First-principles data

crystal  space group  system  method  calculated bandgap [eV]  experimental value
CsYIn₂I₂Br₄  P1  -  HSE06  2.7  -
SiSSe  Ima2  at 8 GPa  optB86b-vdW  1.4  -
BaSr3Te4  Pm-3m  -  r2SCANh  2.6  -
TiTe₂  P6₃mc  +1.5% (0001) biaxial strain  HSE06+D3(BJ)  0.0  unstrained TiTe2 (P-3m1): band gap = 0 eV (metallic, no gap)